We ran HSE on stannite-type copper zinc germanium sulfide and found that its unit-cell edge length a is 5.308 Å and its cell length c is 10.73 Å. In the lab, it shows a = 5.34 Å.
We ran r²SCAN on a Zn substitutional on Al (ZnAl) (14-fold site) in Al8Cu4La (C2/m) (1 out of 16) and found that its unit-cell edge length a is 10.22 Å, its b is 8.843 Å, its cell length c is 5.138 Å, its mean distance between the dopant and its 14 nearest neighbours is 2.886 Å and its volumetric strain based on volume per atom is -0.283 %.